DFT results

| formula | space group | system | theory | remark | result | measured |
|---|---|---|---|---|---|---|
| ScB12 | Fm-3m | at 4.5 GPa | DFT (r2SCAN) | - | calculated E_gap 0.00 eV | ScB12 (phase not stated) at ambient pressure: band gap = 0 eV (a metal, no gap) |
| Ca5Ga4Sn | P4/mmm | - | DFT (LDA) | - | formation energy per atom -0.54 eV/atom | - |
| WPO4 | Cmcm | at 15 GPa | DFT (r2SCAN) | - | mean distance to the closest neighbouring atom 1.608 angstrom | - |
| BaAg2Ga3 | P6/mmm | - | PET-OMAD-S (machine-learned potential) | - | formation energy per atom -0.28 eV/atom | - |
| PdAuSn4 | P4/mmm | - | WC | - | calculated E_gap 0.00 eV | - |
| CuO (cupric oxide) | P63mc | - | DFT (PBEsol) | - | volume 11.1 A^3/atom | CuO (C2/c): volume = 10.13 Å³/atom (diffraction) |
| In5BN5As | Cm | - | SevenNet-0 (machine-learned potential) | doubtful: the cells may differ in a second way, such as a distortion that only some of them made, so their differences needn't come from the stated change | formation energy per atom 0.01 eV/atom | - |
| AgC2N3 (silver dicyanamide) | Cmcm | -1% uniaxial strain along [001] | DFT (r2SCAN) | - | m_e* 0.45 m0 | - |
| In3Al2PSb4 | C2 | - | r²SCAN+D3(BJ) | - | calculated minimum direct energy gap 0.880 eV | - |
| HfTaSTe3 | P3m1 | - | PET-OMAD-S (machine-learned potential) | doubtful: it includes the strain energy of another functional's geometry | formation energy per atom -0.70 eV/atom | - |
| Co6Cu3AlIn2 | C2/m | - | DFT (r2SCAN) | - | calculated E_gap 0.00 eV | - |
| C4H8N2O2Se | P-1 | +3% uniaxial strain along [010] | HSE06+D3 | doubtful: the differences between the cells may be largely numerical noise or rounding | m_e* 3.16 m0 | - |
| Y4RuNi3 | I4/mmm | -0.75% biaxial strain in the (001) plane | hybrid DFT (HSE06) | - | calculated E_gap 0.00 eV | - |
| Y2OsPt3Si4 | P-4m2 | +2.4% biaxial strain in the (001) plane, other dimensions held | PET-OMat-S (machine-learned potential) | - | ΔE vs. the undeformed cell 20.52 meV per atom; average in-plane stress (tensile positive) 7.554 GPa | - |
| Na4CaBi2 | R-3m | - | DFT (PBEsol) | - | volume 29.6 A^3/atom | - |
| Zr5Al2Si3 | R-3m | - | PET-OMat-S (machine-learned potential) | - | Voigt–Reuss–Hill shear modulus 27.07 GPa; isotropic Young's modulus in the Voigt–Reuss–Hill (VRH) scheme 74.01 GPa; single-crystal elastic constant C11 106.3 GPa; single-crystal elastic constant C12 86.12 GPa; single-crystal elastic constant C13 78.63 GPa; single-crystal elastic constant C33 138.5 GPa | - |
| YScSe | P4/nmm | - | DFT (r2SCAN) | - | density ρ 5.376 g/cm³; mean distance to the closest neighbouring atom 2.910 angstrom; cell parameter a 4.042 angstrom; lattice parameter c 8.048 angstrom; mean distance between the selenium site and the 9 closest atoms 2.950 angstrom | - |
| Ti6CSe2 | C2/m | -3.6% biaxial strain in the (001) plane | DFT (LDA) | - | D(E) averaged from about 0.2 eV below to about 0.2 eV above E_F 0.658 states/eV per atom | - |
| YPd2Zn | P63/mmc | - | DFT (PBEsol) | - | calculated E_gap 0.00 eV | - |
| ZrSn2S6 | P-3m1 | on the lattice of ZrSn2Se6 | r²SCAN+D3(BJ) | - | mean distance to the closest neighbouring atom 2.611 angstrom; mean distance between the sulfur site and the 3 closest atoms 2.611 angstrom | - |
| HfWZr2Si4 | Pmm2 | - | HISS | without LO-TO splitting | highest optical phonon frequency at Γ 413 1/cm | - |
| SmMn2Ga2 | I4/mmm | - | hybrid DFT (HSE06) | not the ground state | D(E) averaged from about 0.2 eV below to about 0.2 eV above E_F 0.473 states/eV per atom; DOS spin polarization near E_F -0.32 %; largest local spin magnetic moment μ_spin 4.998 Bohr magnetons | - |
| TaCu5 | C2/m | - | PET-OMat-S (machine-learned potential) | without LO-TO splitting | highest optical phonon frequency at Γ 238 1/cm | - |
| Cs2YScSe4 | P-3m1 | +1.2% biaxial strain in the (11-20) plane | DFT (PBEsol) | - | volume 30.1 A^3/atom | - |